PET-OMat-S (machine-learned potential) gives YInAlN3 in Imm2 a formation energy per atom of -0.76 eV per atom.

LDA predicts that Ca2AlTaO6 in I4/m (-2% uniaxial strain along [100]) has a strain-induced change in total energy of 3.835 meV/atom and an axial stress under uniaxial loading (tensile positive) of -5.481 GPa.

PBEsol gives GaHF in F-43m (at 12 GPa) a DOS within ~0.2 eV of EF of 0.525 states/eV per atom and a ⟨vF⟩ of 3.195 10⁵ m/s.

LDA gives In2Al2N3P in Pmm2 (+3% uniaxial strain along [100]) a DOS within ~0.2 eV of EF of 0.060 states/eV per atom, a strain-induced change in total energy of 5.914 meV/atom and an axial stress under uniaxial loading (tensile positive) of 4.265 GPa.

MACE-MPA-0 (machine-learned potential) gives cristobalite-type BPO4 in I-4 (-0.5% uniaxial strain along [100]) a strain-induced change in total energy of 0.102 meV/atom and an axial stress under uniaxial loading (tensile positive) of -0.597 GPa.

r2SCAN gives SnSi2Ge3 in Cc a cell parameter a of 7.006 Å, a unit-cell edge length b of 12.16 Å, a unit-cell edge length c of 6.997 Å, a D_calc of 4.636 g/cm^3, a nearest-neighbor distance averaged over all atoms of 2.432 Å and a lattice angle β of the conventional cell of 109.2 deg.

PBE gives silicon carbide in P6_3/mmc a formation energy per atom of 0.51 eV per atom. When SiC (phase not stated) is measured, the formation enthalpy is -65.3 kJ/mol (298 K).

revTPSS gives Al2Cu in P-3m1 (+1.5% biaxial strain in the (11-20) plane) a calculated electronic band gap of 0.00 eV. In the lab, unstrained Al2Cu (Al2Cu type, I4/mcm) shows a band gap of 0 eV (a metal, no gap).

r2SCAN gives SnSi2C3 in Cm an average electron effective mass of 0.31 m₀.

MACE-MPA-0 (machine-learned potential) predicts that orthorhombic SrSnO3 in Pnma has a mean atomic volume of 13.7 Å^3/atom. In the lab, it shows a volume of 13.13 Å³/atom (diffraction).

r2SCAN predicts that a 2D sheet of thallium iodide (+1.5% biaxial strain in its plane) has an electron affinity of 2.35 eV.

PBE predicts that a sheet of SnGeSe4 has a valence band maximum below the vacuum level of 5.81 eV.

PET-MAD-S 1.6 (machine-learned potential) gives Cu3PBi in P-6m2 a min. optical phonon freq. at Γ (imag. as negative) of -48.53 cm-1.

PBE gives a 2D sheet of HfSn3S8 (+2% biaxial strain in its plane) a calculated electronic band gap of 0.87 eV.

MS2 predicts that CdHgSSe in Pmm2 (+1.2% biaxial strain in the (001) plane) has a calculated lowest direct band-gap energy E_dir of 0.228 eV.

SevenNet-0 (machine-learned potential) gives NbCu in P-6m2 a mean atomic volume of 15.8 Å^3/atom.